Computed values

tetragonal Zn3P2, -2.4% uniaxial strain along [001]; DFT (r2SCAN); V/N 18 Å³/atom; vs measured: unstrained Zn3P2 (P42/nmc): volume = 18.59 Å³/atom (diffraction)
Sc2ZrCo3 [No. 123]; HSEsol (remark: doubtful); DOS near E_F (about ±0.2 eV) 0.318 states/eV per atom; electron spin polarization in an energy window around E_F 35.28 %
Li4LuSc3Te8 [No. 12]; DFT (r2SCAN); V/N 26 Å³/atom
Ge2MnSe4 [No. 12], spins 120° spiral; rev-vdW-DF2; mean nearest-neighbor separation 2.534 Å